Task: estimate the r2SCAN with spin-orbit coupling result for Pt2SeS (P-4m2, tetragonal) (temperature: 300, doping: 20).
Answer: transport effective mass of electrons for n = 10²⁰ cm⁻³ at 300 K 0.89 m_e, power factor S²σ at optimal electron doping at 300 K for a relaxation time of 10 fs 4.4 μW/(cm K²), (S²σ)_max for electron doping along the highest-PF axis (CRTA, τ = 10 fs, T = 300 K) 5.3 μW/(cm K²), p-type conductivity mass at 300 K and a doping level of 10²⁰ cm⁻³ 0.93 m_e, maximum p-type power factor at 300 K (τ = 10 fs) 29.1 μW/(cm K²) and maximum p-type power factor along the best axis at 300 K (τ = 10 fs) 31.3 μW/(cm K²)

Task: estimate the r2SCAN meta-GGA result for NbO(PO4) (P4mm).
Answer: magnetic moment per atom 0.00 μB per atom

Task: estimate the HSE06 hybrid DFT result for Li2PbGeS4 (I-42m, tetragonal).
Answer: computed E_gap 3.05 eV
As measured, it has a band gap of 2.41 eV (tetragonal).

Task: estimate the r2SCAN+rVV10 result for Pt2SbTe (R3m, rhombohedral).
Answer: largest principal plasma frequency 7.21 eV and mean in-plane plasma energy ħω_p 7.21 eV

Task: estimate the AMSET, without screening, in r2SCAN with spin-orbit coupling result for TlScSe2 (R-3m, rhombohedral) (temperature: 600, carriers: electrons, doping: 19).
Answer: AMSET-calculated electron mobility μe at 600 K 3 cm²/(V s) and thermoelectric power from AMSET for 10¹⁹ electrons/cm³ at 600 K -558 uV/K

Task: estimate the r2SCAN+D4 result for SbN2F7 (Cm, monoclinic).
Answer: atomic volume 13.8 Å3/atom

Q: What does G₀W₀@r2SCAN give for CdGeN2 (Pca21) (start: r²SCAN)?
A: The smallest direct energy gap from single-shot GW with r²SCAN orbitals and eigenvalues is 2.27 eV and the lowest direct bandgap relative to the fundamental bandgap (one-shot GW from r2SCAN) is 0.04 eV.

Task: estimate the r2SCAN meta-GGA result for CaRu2Ge2 (I4/mmm, tetragonal).
Answer: atomic volume 18.1 Å3/atom

Q: What does r2SCAN, for the best-conducting or the mean polarisation give for SrPd2P2 (I4/mmm, tetragonal) (remark: above a zero of ε1 at 3.52 eV that is too damped to count)?
A: The lowest plasmon energy for the electric field along the most conductive direction or averaged over directions is 14.69 eV.

Q: What does Boltzmann equation in r2SCAN give for ZrCoAs (F-43m, cubic) (temperature: 300)?
A: The κl,avg at T = 300 K (r²SCAN) is 23.4 W m-1 K-1.

Q: What does r2SCAN meta-GGA give for BeHfF6 (P1) (remark: without LO-TO splitting)?
A: The highest Γ-point phonon frequency is 805 cm^-1.

Task: estimate the r2SCAN meta-GGA result for Li6BeO4 (Cmcm, orthorhombic).
Answer: static dielectric constant used in the polaron calculation 7.0 and mean LO-phonon energy ELO 98 meV

Task: estimate the r2SCAN+rVV10 result for Cs3OBr (P63/mmc).
Answer: formation energy per atom -1.58 eV per atom

Q: What does r2SCAN meta-GGA give for Ba2CaWO6 (Fm-3m, cubic)?
A: The heavier-carrier mean m* is 2.52 m_e and the average effective mass m* of the heavier charge carrier relative to that of the lighter one is 2.87.

Task: estimate the r2SCAN meta-GGA result for KLiSeO3 (Cc, monoclinic).
Answer: mass density 2.80 g/cm³, E_hull (compound itself excluded from the hull) 58 meV per atom and E_coh per atom 3.84 eV per atom

Q: What does r2SCAN+rVV10 give for LiFeSe2 (I-42d)?
A: The conduction-band density of states effective mass is 1.91 m_e, the effective electron mass mn* in the direction of lowest mass is 1.81 m_e, the largest principal value of the conduction-band effective mass tensor is 2.51 m_e, the vertical energy gap from the conduction band edge to the next band up is 0.29 eV, the valence-band DOS effective mass is 1.71 m_e and the effective hole mass mh* along the direction of smallest mass is 0.94 m_e.

Q: What does HSE06 hybrid DFT give for spinel CdSc2S4?
A: The computed E_gap is 1.97 eV.
As measured, it has an optical gap of 2.3 eV (spinel, optical absorption).

Task: estimate the r2SCAN+rVV10 result for RbBaInI4 (Cc, monoclinic).
Answer: E_hull (compound itself excluded from the hull) 25 meV per atom

Q: What does r2SCAN meta-GGA give for Zr2PtN (Cmcm, orthorhombic)?
A: The signed spin polarisation of the current (majority +, minority −) is 0.0 %, the lowest plasma frequency ωp along any direction is 3.01 eV, the largest principal plasma frequency is 5.16 eV, the resistivity scaling figure of merit ρ0 × λ is 11.9 10⁻¹⁶ Ω m², the resistivity–mean free path product along the most favorable axis is 8.8 10⁻¹⁶ Ω m² and the ρλ along the worst axis is 19.3 10⁻¹⁶ Ω m².

Task: estimate the r2SCAN meta-GGA result for LiC2O2 (C2/m, monoclinic) (remark: without LO-TO splitting).
Answer: highest Γ-point phonon frequency 1850 cm^-1

Q: What does r2SCAN, from the optical spectrum give for Mg2Hg (Pnma, orthorhombic)?
A: The free-carrier plasma frequency ωp is 6.40 eV.

Q: What does r2SCAN meta-GGA give for TaSbO4 (P21/c, monoclinic)?
A: The mass density is 7.06 g/cm³, the E_hull (compound itself excluded from the hull) is 46 meV per atom and the E_coh per atom is 6.02 eV per atom.
As measured, TaSbO4 (stibiotantalite, Pna21) has a density of 7.46 g/cm³.

Task: estimate the r2SCAN meta-GGA result for AgAlO2 (I-42d, tetragonal).
Answer: atomic volume 12.7 Å3/atom
When AgAlO2 (P63/mmc) is measured, the volume is 11.09 Å³/atom (diffraction).

Q: What does r2SCAN meta-GGA give for NaZnP (Pnma)?
A: The heavier-carrier mean m* is 0.77 m_e.